Simulation summary

Crystal & Symmetry & Case & Functional & Pourbaix decomposition energy at pH 1 and 1.23 V [eV per atom] & Fraction of non-O, non-H atoms dissolved or released as gas at pH 1 and 1.23 V [%] & Volume ratio of oxygen-containing solid products to the parent phase at pH 1 and 1.23 V \\
\hline
lithium manganese oxide (Li6Mn5O12) & #162 & pH: 1 & a Pourbaix diagram (r2SCAN+U, with tabulated energies of ions and oxides) & 0.40 & 100 & 0.0 \\